Calculated properties

Q: What does rSCAN give for the (111) surface plane of antifluorite K2Te (14.3 Å thick)?
A: The computed VBM–CBM gap is 2.43 eV.

Task: estimate the DFT-PBE result for CeAgCuGe2 (space group I-4m2).
Answer: spin polarisation in the vicinity of the Fermi level 76.55 %, maximum spin magnetic moment on a single atom 0.756 μB, VRH shear modulus G 46.16 GPa, Young's modulus E in the Hill approximation 117.8 GPa, elastic stiffness c11 146.3 GPa and elastic stiffness c12 46.66 GPa

Task: estimate the DFT-PBEsol result for ScInN2 (space group P4/mmm).
Answer: average volume per atom 11.9 Å^3/atom

Task: estimate the DFT-PBE result for the (11-20) surface plane of Mg2CdZnO4 (space group P3m1) (5.0 Å thick).
Answer: ionization potential 5.62 eV

Q: What does DFT-r2SCAN give for the (010) surface plane of TiPtSi (space group Pnma) (3.8 Å thick)?
A: The work function φ is 4.47 eV.

Q: What does DFT-PBEsol give for the (100) surface plane of PdNiSi2 (space group Pmn21) (5.1 Å thick)?
A: The avg. NN distance rNN is 2.279 angstrom, the vertical distance between the film's topmost and bottommost nuclei is 3.410 angstrom and the minimum interatomic distance is 2.224 angstrom.

Task: estimate the SevenNet-l3i5+D3(BJ) (machine-learned potential) result for the (001) surface of HfO2 (space group Pbca) (5.0 Å film).
Answer: specific surface energy 1.81 J/m²

Q: What does DFT-r2SCAN give for L10 NiPt (space group P4/mmm)?
A: The net magnetic moment μ is 0.61 μ_B/atom.
Measurements on Ni0.5Pt0.5 (alloy, Fm-3m) find a saturation moment per atom of 0.22 μB (average moment per atom).

Q: What does DFT-PBE give for bcc Fe (space group Im-3m)?
A: The net magnetic moment μ is 2.19 μ_B/atom.
When it is measured, the saturation moment per atom is 2.219 μB (bcc, extrapolated to 0 K).

Task: estimate the DFT-PBE result for the (0001) surface of hcp Ag (space group P63/mmc) (7.3 Å film).
Answer: work function φ 4.59 eV
When Ag (Fm-3m) is measured, the work function is 4.7 eV (mean of literature values).

Task: estimate the MACE-MPA-0 (machine-learned potential) result for TiNb3 (space group Fm-3m).
Answer: average volume per atom 18.0 Å^3/atom

Task: estimate the DFT-PBE result for the (11-20) surface plane of CdMgTe2 (space group P3m1) (4.6 Å thick).
Answer: avg. NN distance rNN 2.763 angstrom, vertical distance between the film's topmost and bottommost nuclei 2.847 angstrom and minimum interatomic distance 2.747 angstrom

Q: What does DFT-PBE give for Ga2PN (space group P-4m2)?
A: The formation energy referenced to the F-43m phases of GaN and GaP is 230.2 meV per atom.

Q: What does HSE06@PBE give for the (10-10) surface plane of Rb2SnF6 (space group P-3m1) (21.4 Å thick)?
A: The computed smallest direct gap is 7.572 eV.

Q: What does DFT-PBEsol give for the (001) surface plane of HfTiO4 (space group C2/m) (6.5 Å thick)?
A: The CBM depth below vacuum is 3.44 eV.

Task: estimate the DFT (LDA) result for AuAsTe2 (space group P3m1) (remark: doubtful: the gap is so narrow that the bands may be crossed or inverted).
Answer: computed VBM–CBM gap 0.14 eV

Q: What does MACE-MPA-0 (machine-learned potential) give for the (11-20) surface plane of CdHgSeTe (space group R3m) (4.5 Å thick)?
A: The specific surface energy is 0.10 J/m².

Q: What does HSE06@PBE give for MgZn3O4 (space group P3m1)?
A: The computed VBM–CBM gap is 2.88 eV.
Experimentally, Mg0.25Zn0.75O (alloy, wurtzite, P63mc) has a band gap of 3.8 eV (film, 300 K, optical absorption).

Task: estimate the DFT-PBEsol result for substitutional Bi on the Sn site (site 4 of 5) in Sn5Ge11 (space group P3m1) (6.67% Bi-doped).
Answer: computed energy separation between the highest filled and lowest empty states 0.000 eV

Q: What does MACE-MPA-0 (machine-learned potential) give for Cr4Fe3RuN2 (space group I4/mmm)?
A: The VRH shear modulus G is 120.0 GPa, the Young's modulus E in the Hill approximation is 301.4 GPa, the maximum phonon frequency at Γ (simulation cell) is 605.5 1/cm, the Poisson's ratio (Hill) is 0.256, the polycrystalline longitudinal sound velocity is 6.779 km s⁻¹ and the transverse sound velocity vt of the polycrystalline aggregate is 3.885 km s⁻¹.

Q: What does PBE+D3(BJ) give for the (001) surface plane of rocksalt AgBr (11.7 Å thick)?
A: The ionization potential is 5.43 eV.
Measurements on AgBr (Fm-3m) find an ionisation energy of 6 eV (photoemission threshold).

Task: estimate the PBE+D3(BJ) result for the (111) surface plane of Au (space group Im-3m) (16.2 Å thick).
Answer: electronic density of states near the Fermi level (within about 0.2 eV) 0.272 states/eV per atom

Task: estimate the rSCAN result for a neutral Ge vacancy (site 1 of 6) in SnSi5Ge6 (space group P3m1) (36-atom cell) (remark: doubtful: the moment doesn't fit the electron count, so bands are partly filled on this k-mesh).
Answer: M_tot per cell 0.702 μB and maximum spin magnetic moment on a single atom 0.092 μB

Task: estimate the DFT-PBE result for Li2TaNbO6 (space group R3) (remark: doubtful: it includes the strain energy of another functional's geometry).
Answer: enthalpy of formation -2.63 eV atom⁻¹

Task: estimate the DFT-PBEsol result for rocksalt ZrC.
Answer: electronic density of states near the Fermi level (within about 0.2 eV) 0.153 states/eV per atom and mean Fermi speed 5.575 10⁵ m/s

Q: What does PBE+D3(BJ) give for a sheet of SnGeSe4 (space group P2/m) (2L)?
A: The cleavage energy Ecl is 0.39 J/m².

Task: estimate the PBE+D3(BJ) result for a sheet of HfSTe (space group P3m1) (2L).
Answer: electronic density of states near the Fermi level (within about 0.2 eV) 0.221 states/eV per atom

Q: What does PET-OMAD-S+D3(BJ) (machine-learned potential) give for WMoSTe3 (space group Pmn21)?
A: The bulk modulus is 68 GPa.

Task: estimate the DFT (LDA) result for a neutral Sr vacancy (site 1 of 2) in Sr3Ca2O5 (space group C2/m) (30-atom cell).
Answer: average outward breathing displacement of the defect's nearest neighbours 0.196 angstrom and maximum host-atom displacement Δr_max 0.236 angstrom

Q: What does DFT-PBE give for the (001) surface of monoclinic AlNbO4 (space group C2/m) (12.4 Å film)?
A: The ionization potential is 6.83 eV.

Task: estimate the HSE06@PBE result for the (11-20) surface plane of ferroelectric LiNbO3 (10.4 Å thick).
Answer: computed smallest direct gap 5.035 eV
In the lab, bulk LiNbO3 (R3c) shows a smallest direct gap of 3.8 eV (single crystal, optical absorption).

Q: What does optB88-vdW give for a neutral Li-on-Sr antisite defect in LiSr3SbO6 (space group R-3c) (44-atom supercell)?
A: The computed widest band gap in the vicinity of the Fermi level is 3.023 eV and the computed energy separation between the highest filled and lowest empty states is 0.000 eV.